First-principles data

We ran rev-vdW-DF2 on Li2PbGeS4 [I-42m, tetragonal] (with the lattice vectors of Li2PbGeSe4) and found that its calculated E_gap is 1.98 eV. When unstrained Li2PbGeS4 (I-42m) is measured, the optical gap is 2.41 eV (reported as an indirect gap, at an unstated temperature).
When CdAlInGeSbAs3 [P1, triclinic] is calculated with LDA, the calculated E_gap is 0.15 eV.
When Rb4I3BrF4 [Amm2, orthorhombic] (ε_[001] = +1%, uniaxial) is calculated with PBEsol, the calculated E_gap is 1.49 eV.
When AlGa2PAs2 [I-4m2] (+3% uniaxial strain along [100]) is calculated with LDA, the calculated E_gap is 1.07 eV.
When dititanium nitride [P-3m1, trigonal] ([11-20]–[1-100] shear strain: +3.6%) is calculated with PBEsol, the calculated E_gap is 0.00 eV.
We ran LDA on calcium lead sulfide (Ca3PbS4) [P4/mmm, tetragonal] and found that its calculated E_gap is 1.08 eV.
We ran PBEsol on CaScLi2Ga2 [P-3m1] and found that its calculated E_gap is 0.00 eV.
We ran HSE03 on In4NAs3 [Pmm2, orthorhombic] and found that its calculated E_gap is 0.00 eV.
When Co4P4SeS3 [R3, rhombohedral] (under biaxial strain of +1.2% in the (10-10) plane) is calculated with GW (G₀W₀@r²SCAN), the calculated E_gap is 1.72 eV.
We ran r2SCAN on Ag4SnSb [P4/mmm] (+1% biaxial strain in the (110) plane) and found that its calculated E_gap is 0.00 eV.
When intermetallic TaVNbRu [P4mm, tetragonal] is calculated with HSEsol, the calculated E_gap is 0.00 eV.
We ran r2SCAN on intermetallic Hf2IrAl3 [R-3m, rhombohedral] and found that its calculated E_gap is 0.00 eV.
When zinc selenide is calculated with WC+SOC, the calculated E_gap is 1.01 eV. In the lab, it shows a band gap of 2.58 eV (298 K, direct).
When MgAgPtZn [F-43m] is calculated with HSE06, the calculated E_gap is 0.00 eV.
We ran PBEsol+SOC on Pd3In [Pm-3m] and found that its calculated E_gap is 0.00 eV.
We ran HSE06 on zirconium iridium antimonide (ZrIrSb) [F-43m, cubic] (under biaxial strain of -3.6% in the (001) plane) and found that its calculated E_gap is 1.90 eV. Experiment gives unstrained ZrIrSb (F-43m) an optical gap of 1.9 eV (diffuse reflectance).
When MgYGaO4 [Imma] (on the lattice of MgScGaO4) is calculated with HISS, the calculated E_gap is 5.95 eV.
When Mg2CdBN3 [P63/mmc, hexagonal] is calculated with revTPSS, the calculated E_gap is 0.00 eV.
We ran r2SCAN on MgZrCuZn [F-43m] and found that its calculated E_gap is 0.00 eV.
When intermetallic ScAgCuIn [F-43m, cubic] (under biaxial strain of -1% in the (001) plane) is calculated with HSE06, the calculated E_gap is 0.00 eV.
When MgCd2Se3 [P3m1] is calculated with evGW0@r²SCAN, the calculated E_gap is 2.13 eV.
We ran r2SCAN on scandium zinc aluminum silicide (Sc3ZnAl3Si2) [P-62m, hexagonal] and found that its calculated E_gap is 0.00 eV.
We ran DD-r²SCANH on HgMgC4N4S4 [I-4, tetragonal] and found that its calculated E_gap is 4.92 eV.
We ran GW (G₀W₀@HSE06) on K2SeO3 [P-3m1] and found that its calculated E_gap is 7.50 eV.
We ran r2SCAN on intermetallic Y3RhIn2Al3 [P-62m, hexagonal] and found that its calculated E_gap is 0.00 eV.
When zirconium vanadium chromium germanide (Zr4V3CrGe4) [C2/m, monoclinic] is calculated with r2SCAN, the calculated E_gap is 0.00 eV.
When K2V2Br5Cl [Amm2] (on the lattice of Rb2V2Br5Cl) is calculated with HISS, the calculated E_gap is 4.38 eV.
We ran B1WC on Ba2CN2F2 [P-3m1, trigonal] (with the lattice vectors of Sr2CN2F2) and found that its calculated E_gap is 5.27 eV.
We ran r²SCAN+SOC on In2GaAlAs3P [Cm, monoclinic] (under biaxial strain of +1% in the (001) plane) and found that its calculated E_gap is 0.83 eV.
When Li2BeGeSe4 [I-4, tetragonal] is calculated with HSE06, the calculated E_gap is 2.86 eV.
We ran PBE0+SOC on Mg2PbSe2S [C2/m] and found that its calculated E_gap is 1.87 eV.
We ran r2SCAN on GaAl4As4Bi [I-4m2, tetragonal] and found that its calculated E_gap is 0.82 eV.